Computed values

| compound | symmetry | system | method | remark | result | measured |
|---|---|---|---|---|---|---|
| FeSc | Pm3̄m, No. 221 | - | MS0 | - | magnetization M 0.00 μ_B/atom | - |
| Ca2AuP | Fm-3m | - | MS2 | - | average volume per atom 22.6 Å³/atom | - |
| Al₂Te₃ | Imm2, No. 44 | - | LDA | - | theoretical energy gap 0.74 eV | Al2Te3 (phase not stated): band gap 2.5 eV |
| Sr2Ag2CoO2S2 | I4/mmm | - | PBEsol | without LO-TO splitting | maximum zone-center phonon frequency (no LO-TO splitting) 491 cm^-1 | - |
| OV | P4/nmm, No. 129 | - | HSEsol | - | average volume per atom 8.4 Å³/atom | OV (Fm-3m): volume 8.57 Å³/atom (diffraction) |
| CuHfSn | P4/nmm, No. 129 | - | HSE06 | - | lowest Γ-point phonon frequency excluding acoustic modes (imaginary reported as negative) 55.04 cm^-1 | - |
| Cu2ScAlSe4 | I-42m | +0.5% biaxial strain in the (001) plane | PET-MAD-S 1.6 (machine-learned potential) | - | E_strain 0.218 meV/atom; direction-averaged in-plane stress σip (positive for tension) 0.305 GPa | - |
| ordered Ge₀.₅Si₀.₅C | P4̄m2, No. 115 | +3% biaxial strain parallel to (001) | HSE06 | - | theoretical minimum direct band gap 2.531 eV | - |